DFT results

| compound | space group | system | expt. | functional | calculated band gap [eV] |
|---|---|---|---|---|---|
| Ni$_3$Sn$_2$In | Cmcm | - | - | vdW-DF2 | 0.00 |
| C$_2$HgN$_2$Se$_2$ | P2$_1$/c | - | - | LDA | 2.06 |
| vacancy-ordered double perovskite cesium chloroplatinate | Fm-3m | [110] axis strained uniaxially by +1.6% | unstrained Cs2PtCl6 (Fm-3m): optical gap = 2.16 eV (powder) | DSH | 5.13 |
| CdHgZn$_2$S$_4$ | Pm | - | - | evGW@r²SCAN | 2.30 |
| Ir$_6$Al$_5$Si | Cmmm | on the lattice of Co6Al5Si | - | HSEsol | 0.00 |
| CeRuAsO | P4/nmm | - | - | r²SCAN+SOC | 0.00 |
| Pb$_2$ScTaO$_6$ | Pmm2 | - | - | HSE06 | 3.54 |
| BaO6Br2 | C2/c | - | - | GGA-PBEsol | 4.23 |